C12H8Eu2N4O14 (C2/c): theory against experiment

### Volume
| source | value | notes |
|---|---|---|
| r2SCAN+rVV10 | 11.17 Å³/atom | calculated |
| expt. | 11.65 Å³/atom | 293 K, diffraction |